HSE06 run on CsKSiH6 (space group F-43m), neutral K interstitial, 72-atom cell (remark: doubtful: the k-mesh, or the interpolation on it, may be too coarse) finished: theoretical widest gap near the Fermi level = 2.858 eV
r2SCAN run on MoNbAs3 (space group C2/m) finished: density of states within about 0.4 eV of the Fermi level = 0.448 states/eV per atom
r2SCAN run on La2Cu2O5 (space group Pbam), Mo substituting for La, 1 in 8 finished: density of states within about 0.4 eV of the Fermi level = 0.230 states/eV per atom
r2SCAN+SOC run on scandium oxyiodide, Br(I) center (2-fold site) in a sheet, dopant: Br, 12.5% (remark: doubtful) finished: ionization potential = 5.94 eV
PET-MAD-S 1.6 (machine-learned potential) run on intermetallic Sr2Pd (001) surface (space group Pnma), 19.3 Å slab finished: surface energy = 0.47 J/m²
vdW-DF2 run on Ga7P6As (space group R3), Sn(Ga) center (site 3 of 3), 1/14 substitution (remark: doubtful: it includes the strain energy of another functional's geometry) finished: substitution energy = 2.08 eV
PBEsol run on ScNi2Al2 (space group P4/nmm), (100) surface, 3.8 Å film finished: surface energy = 1.59 J/m²
SOGGA run on intermetallic CoNi2Cu2 (space group C2) finished: density of states within about 0.4 eV of the Fermi level = 1.083 states/eV per atom, spin polarisation near the Fermi level = -55.55 %, largest spin moment on one atom = 1.699 μB
r2SCAN run on Ga5BAs6 (space group P1), S(As) center (site 5 of 6), 1/24 substitution (remark: doubtful) finished: substitution energy = 0.03 eV
optB88-vdW run on FeSn2 (space group I4/mcm), Nb substituting for Fe, 1 in 8 (remark: not the ground state) finished: density of states within about 0.4 eV of the Fermi level = 0.677 states/eV per atom, spin polarisation near the Fermi level = -21.90 %, net spin moment of the cell = 11 μB, largest spin moment on one atom = 1.892 μB
PET-OMAD-S (machine-learned potential) run on ordered Sn0.125Ge0.875Te (space group Pm), V(Te)^× center (site 3 of 6), relative to the pure elements, supercell of 32 atoms finished: formation energy = 1.80 eV
vdW-DF2 run on Nb3B4 (niobium boride) (space group C2/m), Hf(Nb) center (7-fold site), 1/15 substitution finished: density of states within about 0.4 eV of the Fermi level = 0.295 states/eV per atom
DD-RSH-CAM run on K2PbHgCl6 (space group R3), Ba substituting for K (site 2 of 2), 1 in 6 (remark: doubtful) finished: theoretical widest gap near the Fermi level = 2.066 eV
EAM (force field) run on intermetallic Ti4CuAl3 (space group R3m) finished: bulk modulus = 79 GPa
HSE06 run on ordered InTe0.5Se0.5 (space group R-3m), V(Te)^× center, relative to the pure elements, supercell of 28 atoms (remark: doubtful: it includes the strain energy of another functional's geometry) finished: formation energy = 0.94 eV
OFR2 run on wurtz-stannite Ag2CdSiS4 finished: theoretical widest gap near the Fermi level = 1.142 eV, theoretical gap between filled and empty levels = 1.142 eV [measured: band gap 2.56 eV (powder, diffuse reflectance)]
HSE06 run on 1T-platinum(IV) selenide (space group P-3m1), B(Pt) center, 1/9 substitution finished: density of states within about 0.4 eV of the Fermi level = 0.155 states/eV per atom
PBEsol run on ordered Ga0.4Al0.6Sb (100) surface (space group I-4m2), 4.3 Å slab finished: surface energy = 0.51 J/m²
PBEsol run on Cu8Sb (space group I4/mmm), neutral H interstitial, 27-atom cell, Cu-rich finished: formation energy = 0.27 eV
LDA run on ordered Cd0.2Hg0.8Te (100) surface (space group I-4m2), 9.2 Å slab finished: electron affinity = 4.36 eV
HSE06 run on Zr2Te (zirconium telluride) (space group C2/m), (100) facet, 22.8 Å slab finished: work function = 4.04 eV
HSE06 run on PbSnSSe (11-20) surface (space group R3m), 4.2 Å slab finished: mean distance to the nearest neighbour = 2.707 Å, distance between the film's outermost nuclei = 2.236 Å, shortest distance between two atoms = 2.631 Å
r2SCAN run on intermetallic HfPtAl (space group P-62c), V(Al)^× center, 36-atom host supercell finished: mean outward shift of the defect site's first shell of neighbours = -0.031 Å, largest shift of a host atom = 0.115 Å
PBEsol run on beta-CsBiS2 (space group P2_1/c), V(Cs)^× center, 32-atom host supercell (remark: doubtful: the moment doesn't fit the electron count, so bands are partly filled on this k-mesh) finished: net spin moment of the cell = 0.703 μB, largest spin moment on one atom = 0.093 μB
HSE06 run on rubidium calcium hydride (space group Pm-3m), Ag(Ca) center, 1/8 substitution finished: theoretical widest gap near the Fermi level = 1.984 eV, theoretical gap between filled and empty levels = 0.000 eV, net spin moment of the cell = 1 μB, largest spin moment on one atom = 0.258 μB
r2SCAN run on intermetallic TiAgIn (space group C2/m) finished: theoretical band gap = 0.00 eV
r2SCAN+SOC run on PtZn3 (space group Pmmn), (100) surface, 8.7 Å film (remark: doubtful: it includes the strain energy of another functional's geometry) finished: surface energy = 1.11 J/m²
r2SCAN run on Ca2GaSi (calcium gallium silicide) (space group Amm2), (110) facet, 8.9 Å slab finished: work function = 3.33 eV
PBEsol run on K2CaSnO4 (space group P2/m), neutral K vacancy (site 2 of 2), 32-atom cell, from the pure elements finished: formation energy = 3.42 eV
PBEsol run on intermetallic PtAg3 (space group R-3m) finished: elastic constant C13 = 101.4 GPa, elastic constant C33 = 237.4 GPa, elastic constant C44 = 32.50 GPa, Poisson's ratio (Hill average) = 0.356, longitudinal speed of sound in a polycrystal = 4.074 km/s, transverse speed of sound in a polycrystal = 1.928 km/s
r2SCAN run on HfTa2N (hafnium tantalum nitride) (space group P4/nmm), (100) facet, 6.5 Å slab finished: mean distance to the nearest neighbour = 2.287 Å, distance between the film's outermost nuclei = 4.990 Å, shortest distance between two atoms = 1.980 Å
r2SCAN+D3(BJ) run on copper(II) cyanamide (space group Cmcm) finished: lattice constant a = 2.953 Å, lattice constant b = 6.088 Å, lattice constant c = 9.384 Å, density = 4.077 g/cm³, mean distance to the nearest neighbour = 1.421 Å, mean spacing of the layers = 3.044 Å [measured: a = 2.992, b = 6.178, c = 9.4 Å (diffraction, on the paper's own axes)]